Within PBE+U, orthorhombic sodium vanadium oxide (Na<sub>3</sub>V<sub>4</sub>O<sub>8</sub>) (space group Pmmn) is found to have an atomic volume of 11.8 Å^3/atom. trirutile-type NiTa<sub>2</sub>O<sub>6</sub> (without spin polarization) was studied in LDA (VWN), where its calculated E<sub>g</sub> equals 0.00 eV. Within PBE0, Mg2Be2TeSe3 (space group R3m) is found to have a calculated E<sub>g</sub> of 2.53 eV. Within vdW-DF, orthorhombic B<sub>2</sub>AlSb<sub>3</sub> (space group Imm2) is found to have an incompressibility of 66 GPa. tetragonal titanium oxide (TiO<sub>2</sub>) (space group P4<sub>2</sub>/nmc) (lattice fixed to that of ZrO<sub>2</sub>) was studied in DFT (PBEsol), where its softest optical mode frequency at q = 0 (negative if unstable) equals -142.2 cm⁻¹, its ε<sub>∞</sub> (isotropic average) equals 8.855 and its n<sub>avg</sub> (long-wavelength limit, mean over directions) equals 2.976. Experiment gives unstrained TiO2 (anatase, I41/amd) a refractive index of 2.54 (at 589 nm, mean of principal indices). Experiment gives unstrained TiO2 (rutile, P42/mnm) an electronic permittivity of 7.37 (weighted mean over directions). Within DFT (PBE), wurtzite ZnO (space group P63mc) (+1% uniaxial strain along [0001]) is found to have a softest optical mode frequency at q = 0 (negative if unstable) of 92.67 cm⁻¹. Within DFT (PBEsol), In2GaP3 (space group I-4m2) (-2% biaxial strain in the (110) plane) is found to have a lattice strain Δd/d<sub>0</sub> of the (110) planes of 2.071 %. orthorhombic ordered In<sub>0.25</sub>Al<sub>0.75</sub>As (space group Amm2) was studied in PBEsol0, where its calculated smallest direct gap equals 2.416 eV. monoclinic Pt<sub>2</sub>PdRuGe<sub>2</sub>Si<sub>2</sub> (space group Pm) was studied in DFT (PBEsol), where its formation energy from the elements equals -0.60 eV/atom. rhombohedral lithium gallium fluoride (LiGaF<sub>4</sub>) (space group R-3m) was studied in DFT (r2SCAN) (remark: doubtful), where its m<sub>h</sub>* (harmonic average over directions) equals 2.924 mₑ. Within RPBE, orthorhombic TiSi<sub>2</sub>O<sub>6</sub> (space group C222) (at a pressure of 3 GPa) is found to have an atomic volume of 15.7 Å^3/atom. Within DFT (PBEsol), rhombohedral ordered Al<sub>0.5</sub>InGa<sub>0.5</sub>O<sub>3</sub> (space group R3) ((0001) biaxial strain, ε = -3%) is found to have a calculated smallest direct gap of 2.299 eV. rhombohedral iridium nickel silicide (IrNiSi<sub>4</sub>) (space group R-3m) (at a pressure of 2.5 GPa) was studied in DFT (r2SCAN), where its average DOS within approximately ±0.2 eV of the Fermi level equals 0.181 states/eV per atom. trigonal ordered In<sub>0.5</sub>Ga<sub>0.5</sub>Sb (space group P3m1) was studied in DFT (PBE), where its crystallographic density D<sub>x</sub> equals 5.343 g cm⁻³, its mean nearest-neighbor separation equals 2.745 Å, its lattice constant a equals 4.532 Å, its cell parameter along the c axis equals 7.480 Å and its average nearest-neighbor distance at the 4-coordinate Sb site equals 2.787 Å. Within DFT (PBE), β-NiZn (space group Pm-3m) (lattice fixed to that of NiMn) is found to have an average DOS within approximately ±0.2 eV of the Fermi level of 0.622 states/eV per atom, a mean Fermi speed of 4.382 10⁵ m/s and a largest on-site spin moment of 0.000 Bohr magnetons. Within r2SCAN+D3(BJ), trigonal Al<sub>2</sub>B<sub>2</sub>N<sub>3</sub>P (space group P3m1) (remark: doubtful) is found to have a formation energy from the elements of -0.41 eV/atom. hexagonal actinium nitride (AcN) (space group P6<sub>3</sub>mc) was studied in DFT (r2SCAN) (remark: without LO-TO splitting), where its highest optical phonon frequency at Γ equals 391 cm⁻¹. wurtzite MgO (space group P6<sub>3</sub>mc) (uniaxial [0001] strain of +1.6%) was studied in rigid-ion Morse (force field) (remark: without LO-TO splitting), where its highest optical phonon frequency at Γ equals 612 cm⁻¹. Measurements on unstrained MgO (rocksalt, Fm-3m) find a highest zone-centre phonon of 396 cm⁻¹ (single crystal, 300 K, infrared spectroscopic ellipsometry). monoclinic In<sub>4</sub>Ga<sub>2</sub>As<sub>3</sub>Sb<sub>3</sub> (space group C2) (uniaxial [001] strain of +1.2%) was studied in DFT (r2SCAN), where its lattice constant a equals 18.40 Å, its cell parameter along the b axis equals 6.186 Å, its cell parameter along the c axis equals 6.257 Å, its crystallographic density D<sub>x</sub> equals 5.544 g cm⁻³, its mean nearest-neighbor separation equals 2.591 Å and its minimum first-shell distance around Ga equals 2.491 Å. rhombohedral magnesium chromium nickel oxide (Mg<sub>6</sub>CrNi<sub>3</sub>O<sub>12</sub>) (space group R32) was studied in PBE+U, where its largest on-site spin moment equals 2.900 Bohr magnetons. rhombohedral Li<sub>4</sub>NiHg<sub>2</sub>Sn intermetallic (space group R3m) (+1.6% [0001] uniaxial strain, lateral dimensions fixed) was studied in DFT (PBEsol), where its average DOS within approximately ±0.2 eV of the Fermi level equals 0.341 states/eV per atom, its ΔE vs. the undeformed cell equals 1.108 meV atom⁻¹ and its uniaxial stress (tension positive) equals 1.527 GPa. Within WC, hexagonal LaPt<sub>3</sub>Ga<sub>2</sub> intermetallic (space group P6/mmm) is found to have a calculated E<sub>g</sub> of 0.00 eV. Within RPBE, filled skutterudite SrFe<sub>4</sub>Sb<sub>12</sub> is found to have a largest on-site spin moment of 0.654 Bohr magnetons. Within DFT (PBE), matlockite-type SrFCl is found to have an atomic volume of 20.4 Å^3/atom. Measurements on it find a volume of 19.74 Å³/atom (diffraction). hexagonal barium copper phosphide (BaCuP) (space group P6<sub>3</sub>/mmc) was studied in PET-OMAD-S (machine-learned potential), where its atomic volume equals 22.5 Å^3/atom. Within HSE06@PBE, alpha-quartz SiO<sub>2</sub> (space group P3<sub>2</sub>21) ((0001) biaxial strain, ε = +2.4%) is found to have a calculated smallest direct gap of 7.856 eV. In the lab, unstrained SiO2 (P42/mnm) shows an optical gap of 8.75 eV (single crystal, 290 K, optical absorption threshold). A sheet of WMoS4 (on the lattice of WMoSe4) was studied in DFT (PBE), where its calculated smallest direct gap equals 1.317 eV. A two-dimensional crystal of yttrium vanadium sulfide (YVS<sub>6</sub>) was studied in r2SCAN+rVV10 (remark: not the ground state; doubtful), where its average DOS within approximately ±0.2 eV of the Fermi level equals 0.261 states/eV per atom. orthorhombic ZrTaSiGe (space group Pmm2) ((010) biaxial strain, ε = +0.5%) was studied in DFT (PBE), where its calculated E<sub>g</sub> equals 0.00 eV. Within optB88-vdW, hexagonal titanium molybdenum sulfide (TiMoS<sub>4</sub>) (space group P-6m2) (remark: doubtful) is found to have an average DOS within approximately ±0.2 eV of the Fermi level of 0.183 states/eV per atom. Within PET-OMAD-S+D3(BJ) (machine-learned potential), cubic aluminum calcium sulfide (Al<sub>2</sub>CaS<sub>4</sub>) (space group Fd-3m) is found to have a stiffness matrix element C11 of 82.11 GPa, a stiffness matrix element C12 of 95.84 GPa, a stiffness matrix element C13 of 66.90 GPa, a stiffness matrix element C33 of 108.0 GPa and a stiffness matrix element C44 of -7.82 GPa. Within AM05, cubic manganese indium carbide (Mn<sub>3</sub>InC) (space group Pm-3m) (FM ordering) is found to have an atomic volume of 11.5 Å^3/atom.